Within DD-r2SCANH, CS2 in P42/mnm (at 1.5 GPa) is found to have a calculated electronic band gap of 4.62 eV.
Within PBEsol+DMFT, Ta3Nb2Rh in P4/mmm is found to have a calculated electronic band gap of 0.00 eV.
Hg2ZnSeTe2 in P3m1 was studied in vdW-DF, where its ΔH_f equals -0.30 eV per atom.
Within r2SCAN, Cs2KHTe2O8 in C2/m is found to have an average volume per atom of 20.0 A^3/atom.
Co5AgAl6 in Cmmm was studied in LAK, where its net magnetic moment μ equals 0.30 μB/atom.
Within LAK, La3LuBiSb3 in Amm2 is found to have a DOS within ~0.2 eV of E_F of 0.096 states/eV per atom.
In4AlP4Sb in Imm2 was studied in PBEsol, where its lowest optical-branch frequency at the BZ center (negative for an imaginary mode) equals 35.24 cm-1.
Ba2BiH in P4/nmm was studied in r2SCAN, where its ΔH_f equals -1.03 eV per atom.
HfW2S8 in P-3m1 was studied in r2SCAN+D3(BJ), where its calculated electronic band gap equals 1.05 eV.
AuGe4 in Ccce (-1.2% biaxial strain in the (010) plane) was studied in r2SCAN, where its lattice parameter a equals 5.884 angstrom, its lattice constant b equals 10.87 angstrom, its lattice constant c equals 5.895 angstrom, its density equals 8.588 g/cc, its mean NN distance equals 2.617 angstrom and its minimum distance from Ge to its nearest neighbors equals 2.604 angstrom.
theta-Al2O3 was studied in HSE06+BSE, where its index of refraction at 589 nm (excitons included) equals 1.802. In experiments on Al2O3 (ruby, R-3c), the refractive index is 1.77 (ruby).
Within HSE06, Ga3Al2As5 in I-4m2 (-2% biaxial strain in the (001) plane) (remark: doubtful: the k-mesh, or the interpolation on it, may be too coarse) is found to have a calculated smallest direct gap of 2.013 eV. As measured, Al0.40Ga0.60As (alloy, F-43m) has a band gap of 1.92 eV (film, 296 K, band-edge photoluminescence peak energy, composition by AES).
Within r2SCAN, Ta3SnGe5 in C2 is found to have a ΔH_f of -0.11 eV per atom.
Si2H7NS in Cc (+0.75% biaxial strain in the (001) plane) was studied in r2SCAN+rVV10 (remark: doubtful), where its reciprocal of the direction-averaged inverse hole effective mass equals 1.798 m₀.
Li5MnPt6 in Immm (no spin) was studied in HSE06, where its calculated electronic band gap equals 0.00 eV.
Within PBEsol, CrFe3 in P4/mmm is found to have a ΔH_f of 0.06 eV per atom.
CaAg6Sn2 in P4/mmm was studied in WC, where its average volume per atom equals 21.1 A^3/atom.
Co3Pd2 in R-3m (no spin) was studied in SOGGA11, where its DOS within ~0.4 eV of E_F equals 2.348 states/eV per atom.
Hf4CrAlN2 in P-6m2 was studied in r2SCAN (remark: doubtful), where its DOS within ~0.2 eV of E_F equals 1.031 states/eV per atom.
Within PBEsol, Pd4In in Imma is found to have an average volume per atom of 15.6 A^3/atom.
Within r2SCAN, Zr2IrRu3 in R-3m is found to have a ΔH_f of -0.49 eV per atom.
Within r2SCAN, 6H-ZnS in P63mc (-1.5% uniaxial strain along [11-20]) is found to have an effective mass of electrons of 0.20 m₀. When unstrained ZnS (hexagonal (C6v)) is measured, the electron mass is 0.28 m_e (single crystal).
TaZnAl2 in I-4m2 was studied in WC, where its average volume per atom equals 15.4 A^3/atom.
Within r2SCAN, MoCr5AlGa in Pmm2 is found to have a calculated electronic band gap of 0.00 eV.
Within PBEsol, Ru4IrCoSi2 in P-4m2 is found to have a net magnetic moment μ of 0.12 μB/atom.
Within r2SCAN, Mg3SnSi2O8 in C2/m (-2% biaxial strain in the (100) plane) is found to have an average volume per atom of 11.9 A^3/atom.
La4Al3InO12 in P-1 was studied in mBEEF (remark: doubtful: it includes the strain energy of another functional's geometry), where its ΔH_f equals -3.37 eV per atom.
MnRu3Ga4 in P4/mmm was studied in HSE06 (remark: doubtful), where its isotropic shear modulus μ (Hill approximation) equals 77.24 GPa, its VRH-averaged elastic modulus E equals 200.0 GPa, its c11 equals 270.5 GPa, its c12 equals 114.5 GPa, its c13 equals 116.1 GPa and its c33 equals 231.1 GPa.
Na2CdGeS4 in Pmn21 was studied in r2SCAN, where its ΔH_f equals -0.93 eV per atom.
Within LDA, Mn2FePb in P4/mmm is found to have a local orbital moment on the most magnetic species of 0.021 Bohr magnetons.
Pb4H6Cl10Si4 in P-1 (-2.4% uniaxial strain along [100]) was studied in LDA, where its effective mass of electrons equals 1.12 m₀.
Within PBEsol, BaTi2O5 in C2/m is found to have an average volume per atom of 12.5 A^3/atom. When it is measured, the volume is 12.68 Å³/atom (diffraction).